The (11-20) surface of rhombohedral Pb4CdSTe4 [No. 160] (6.6 Å thick) was studied in DFT-HSE06, where its electron affinity equals 4.11 eV.
The (110) surface of zinc-blende gallium arsenide [No. 216] (6.1 Å thick) was studied in PBE+D3(BJ), where its ionization potential (IP) equals 5.01 eV. As measured, it has an ionisation energy of 5.56 eV ((110) face).
Within DFT (LDA), tetragonal InAlGa2As4 [No. 111] is found to have a mean atomic volume of 23.4 Å3/atom.
The (010) surface of orthorhombic RuNiGe2 [No. 31] (17.0 Å thick) was studied in rev-vdW-DF2, where its work function equals 4.73 eV.
Within r2SCAN+rVV10, the (001) surface of tetragonal Fe4Co [No. 139] (21.4 Å thick) is found to have a magnetic moment of 2.56 Bohr magnetons per atom.
Within r2SCAN+rVV10, rammelsbergite (nickel diarsenide) (remark: doubtful: it includes the strain energy of another functional's geometry) is found to have a formation energy of -0.30 eV per atom.
The (110) surface of orthorhombic TiSnS4 [No. 74] (7.6 Å thick) was studied in PET-OMat-S (machine-learned potential), where its surface formation energy equals 0.27 J/m^2.
The (010) surface of orthorhombic ordered In0.5Al0.5N [No. 26] (5.8 Å thick) was studied in DFT (LDA), where its calculated Eg (direct) equals 1.342 eV. In the lab, In0.5Al0.5N (alloy, wurtzite, P63mc) shows an optical gap of 2.56 eV (film, sputtered on sapphire, degenerate n-type 10^20-10^21 cm-3, Burstein-Moss shifted).
The (100) surface of orthorhombic PbSnSTe [No. 59] (8.7 Å thick) was studied in DFT-PBE, where its ionization potential (IP) equals 4.15 eV.
Within optB88-vdW, P on the S site (PS) (next to 3 W) in hexagonal NbWS4 [No. 187] (doped with 6.25% phosphorus) (remark: doubtful) is found to have a density of electronic states g(E) within roughly 0.4 eV on either side of the Fermi level of 0.469 states/eV per atom.
Within DFT-PBE, the (11-20) surface of wurtzite boron nitride (7.6 Å thick) (remark: doubtful: it includes the strain energy of another functional's geometry) is found to have a surface formation energy of 2.42 J/m^2.
Within DFT-r2SCAN, the (11-20) surface of trigonal AlBNSb [No. 156] (6.8 Å thick) is found to have a calculated Eg (direct) of 0.609 eV.
tetragonal ditungsten boride (W2B) [No. 140] (biaxially strained by -2% in the (001) plane) was studied in DFT-PBE, where its density of electronic states g(E) within roughly 0.4 eV on either side of the Fermi level equals 0.546 states/eV per atom.
The (100) surface of orthorhombic magnesium germanium nitride (5.5 Å thick) was studied in HSE03, where its ionization potential (IP) equals 5.54 eV.
Na on the Zr site (NaZr) in tetragonal Zr2Co2In [No. 127] (doped with 25% sodium) was studied in DFT-PBE, where its length of lattice vector a equals 7.127 Å, its c-axis lattice parameter equals 3.445 Å, its mean dopant–neighbour distance over the 6 closest atoms equals 2.856 Å and its volumetric strain based on volume per atom equals 2.173 %.
tetragonal BaTeS2 [No. 113] was studied in DFT-PBE, where its elastic Debye temperature θD equals 236.3 K.
A two-dimensional structure of tetragonal lead tetrafluoride (PbF4) [No. 139] (2 layers thick) was studied in r2SCAN+D3(BJ), where its mean distance to the closest neighbouring atom equals 2.043 Å, its vertical height h between the lowest and highest atoms equals 7.838 Å and its mean interlayer spacing ⟨d⟩ equals 3.932 Å.
The (110) surface of zircon (ZrSiO4) (9.3 Å thick) was studied in HSE06@PBE, where its ionization potential (IP) equals 9.07 eV.
Within DFT-PBE, a slab cut parallel to the (001) plane of copper (Cu) (approximately 7 Å thick, with Sb on the outermost Cu sites) is found to have a work function of 3.50 eV.
Within DFT (LDA), the (0001) surface of ilmenite-type magnesium metagermanate (18.6 Å thick) is found to have a calculated Eg of 3.46 eV. Measurements on bulk MgGeO3 (Pbca) find an optical gap of 5.68 eV (polycrystal, 295 K, diffuse reflectance).
Neutral antisite S on the Cu sublattice (SCu) in rhombohedral copper chromium disulfide (CuCrS2) [No. 160] (28 atoms/cell) was studied in DFT-r2SCAN, where its total spin moment ms of the cell equals 20 Bohr magnetons and its highest spin moment of any atom equals 2.785 Bohr magnetons.
Within PET-MAD-S 1.6 (machine-learned potential), ZrSiC2 [Cm] is found to have a formation energy of -0.15 eV per atom.
Within PBE+D3(BJ), Cl on the Se site (ClSe) (site 2 of 5) in monoclinic Hf2Sn2S3Se5 [No. 6] (substitution level 1/10) is found to have a calculated energy gap between occupied and unoccupied states of 0.000 eV.
The (101) surface of tetragonal Zr2Ir [No. 140] (6.4 Å thick) was studied in DFT-PBEsol, where its density of electronic states g(E) within roughly 0.2 eV on either side of the Fermi level equals 1.227 states/eV per atom.
Within DFT-PBE, the (110) surface of cubic ScCoTe [No. 216] (8.6 Å thick) is found to have an ionization potential (IP) of 3.53 eV.
Within DFT-PBEsol, monoclinic Mg2Cd6S3Se5 [No. 8] is found to have a calculated Eg of 0.79 eV.
Si substituting for Ga (site 2 of 3) in Ga6AsN5 [P31m] (1 in 18) was studied in DFT (LDA) (remark: doubtful: it includes the strain energy of another functional's geometry), where its ΔE_sub equals 0.07 eV.
A neutral vacancy on the Se sublattice (VSe) (site 1 of 7) in trigonal Hf3TaSe7Te [No. 156] (36-atom supercell, referenced to the pure elements) was studied in SevenNet-l3i5 (machine-learned potential) (remark: doubtful: it includes the strain energy of another functional's geometry), where its E_form equals 2.83 eV.
A sheet of SnGeSeTe [Pm] (1 layer) was studied in rev-vdW-DF2, where its mean distance to the closest neighbouring atom equals 2.729 Å, its vertical height h between the lowest and highest atoms equals 8.735 Å, its length of lattice vector a equals 4.198 Å and its length of lattice vector b equals 4.594 Å.
The (110) surface of Mo5As4 [I4/m] (20.3 Å film) was studied in DFT-PBE, where its density of electronic states g(E) within roughly 0.2 eV on either side of the Fermi level equals 0.516 states/eV per atom.
Within PBE+D3(BJ), monoclinic InTeI [No. 14] is found to have an electron band mass of 0.26 m₀.
A two-dimensional structure of ordered W0.5Mo0.5Se2 was studied in DFT-PBE, where its length of lattice vector a equals 3.321 Å, its length of lattice vector b equals 5.753 Å and its vertical height h between the lowest and highest atoms equals 3.347 Å.